DFT results

Ti₂CNb (space group #166) (at 2 GPa) was studied in DFT-PBE, where its calculated bandgap equals 0.00 eV.

Tl2BiAsSnS6 (space group P3) was studied in MACE-MPA-0 (machine-learned potential), where its C44 equals 6.58 GPa, its polycrystalline Poisson's ratio ν (Hill average) equals 0.312, its polycrystalline longitudinal elastic wave velocity vl equals 2.619 km s⁻¹, its polycrystalline shear wave velocity equals 1.370 km s⁻¹ and its Debye temperature ΘD from the average sound velocity equals 150.4 K.

MnBi2Te4 (space group R-3m) (-4.5% uniaxial strain along [11-20], other dimensions held) was studied in PBE+D3(BJ), where its mean nearest-neighbor separation equals 2.921 angstrom, its minimum first-shell distance around Te equals 2.813 angstrom and its longest Te bond length in the first coordination shell equals 3.047 angstrom.

VTa₄TiC₄ (space group #12) (+2% biaxial strain in the (001) plane, other dimensions held) was studied in DFT-PBEsol, where its density of states within about 0.2 eV of the Fermi energy equals 0.274 states/eV per atom, its strain energy per atom equals 18.50 meV atom⁻¹ and its half-trace of the in-plane stress tensor (compression negative) equals 11.97 GPa.

Within DFT-PBEsol, a sheet of Sn2ZnO3 (+2% biaxial strain in its plane) is found to have an ionization potential (IP) of 5.13 eV.

Within DFT-HSE06, Si₃Ge₅ (space group #215) is found to have a calculated bandgap of 1.01 eV.

ZnNi₂Rb₃F₉ (space group #123) was studied in PBE+U, where its net magnetic moment μ equals 0.00 Bohr magnetons per atom.

Co₃Fe₁₃ (space group #123) was studied in DFT-PBE, where its density of states within about 0.4 eV of the Fermi energy equals 0.762 states/eV per atom, its spin polarization ratio near the Fermi energy equals 12.50 % and its maximum local spin moment equals 2.494 μB.

Within LAK, HfZr2TaSi4 (space group Pmm2) is found to have a volume of 17.9 Å3/atom.

Within DFT-PBEsol, MoW₂Si₆ (space group #21) (+2% biaxial strain in the (001) plane) is found to have a lattice parameter a of 4.667 angstrom, a b-axis lattice constant of 8.092 angstrom, a cell length c of 6.513 angstrom, a crystal density of 8.536 g/cm^3, a mean nearest-neighbor separation of 2.547 angstrom and a minimum first-shell distance around W of 2.563 angstrom.

Within Stillinger-Weber (force field), ZnCd₂S₃ (space group #5) (-1% biaxial strain in the (001) plane) is found to have a volume of 22.8 Å3/atom.

Within DFT-PBE, GeWO₅ (space group #38) is found to have a volume of 12.8 Å3/atom.

Within DFT-PBEsol, K (space group Im-3m) is found to have a bulk elastic modulus of 4 GPa. As measured, it has a bulk modulus of 3.2 GPa (experimental value quoted from Kittel's table).

Within rSCAN, RuIr (space group P-6m2) is found to have a calculated bandgap of 0.00 eV.

Within DFT-r2SCAN, W₂NbZrN₄ (space group #25) (-1.5% biaxial strain in the (001) plane) is found to have a longest N bond length in the first coordination shell of 2.270 angstrom and a strain component in the direction normal to (001) of 1.051 %.

Within DFT (LDA), CrPb₂N₂ (space group #139) (remark: doubtful: it includes the strain energy of another functional's geometry) is found to have a formation enthalpy of 0.59 eV atom⁻¹.

gallium(III) phosphide was studied in DFT (LDA), where its volume equals 19.6 Å3/atom. Experimentally, GaP (F-43m) has a volume of 20.24 Å³/atom (diffraction).

Within DFT-PBEsol, zinc germanium nitride (space group #166) is found to have a formation enthalpy of 0.07 eV atom⁻¹.

MoWO₆ (space group #38) was studied in r²SCAN+rVV10 (remark: doubtful), where its hole conductivity effective mass (directional harmonic mean) equals 1.624 m_e.

Within HSE03, SnSSe (space group P3m1) is found to have a calculated bandgap of 1.03 eV. Measurements on SnSSe (alloy, P-3m1) find a band gap of 1.59 eV (nanostructure, diffuse reflectance).

Ni₃Y₂LuSb₃ (space group #156) (-2% uniaxial strain along [11-20]) was studied in PET-MAD-S 1.6+D3(BJ) (machine-learned potential), where its volume equals 20.2 Å3/atom.

Within LAK, GaAlZr₁₀Sb₆ (space group #162) is found to have a density of states within about 0.4 eV of the Fermi energy of 0.432 states/eV per atom.

Within DFT-HSE06, TiSiO4 (space group P-3m1) (on the lattice of HfSiO4) is found to have a calculated bandgap of 4.12 eV.

Co₂Ti₂GeSi (space group #174) (+1.5% uniaxial strain along [0001]) was studied in DFT-r2SCAN, where its density of states within about 0.4 eV of the Fermi energy equals 0.658 states/eV per atom, its strain energy per atom equals 1.752 meV atom⁻¹ and its uniaxial tensile stress (negative in compression) equals 3.220 GPa.

Within DFT-PBE, WC-type tungsten mononitride is found to have a volume of 10.3 Å3/atom. In experiments on it, the volume is 10.23 Å³/atom (diffraction).

Within SevenNet-0+D3(BJ) (machine-learned potential), MgZnSn2O6 (space group R3) is found to have a volume of 11.6 Å3/atom.

Within DFT-PBE, NiCaOS (space group #47) is found to have a density of states within about 0.2 eV of the Fermi energy of 0.561 states/eV per atom, an average Fermi velocity of 3.547 10⁵ m/s, a spin polarization ratio near the Fermi energy of -59.86 % and a maximum local spin moment of 0.659 μB.

An ultrathin sheet of MoSeTe (+4.8% biaxial strain in its plane) was studied in DFT-PBE (remark: doubtful), where its ionization potential (IP) equals 5.38 eV.

Within DFT-PBE, Rb₂Cs₃Cl₅ (space group #123) is found to have a calculated Eg^dir of 4.920 eV.

Within rev-vdW-DF2, AlSc₃B₂N₆ (space group #38) is found to have a volume of 11.5 Å3/atom.

Pb3HfTi2O9 (space group P-3m1) was studied in DFT-PBE, where its volume equals 13.2 Å3/atom.

CsCl-type LaHg (space group Pm-3m) was studied in vdW-DF-cx, where its volume equals 28.2 Å3/atom. Experiment gives LaHg (Pm-3m) a volume of 28.85 Å³/atom (diffraction).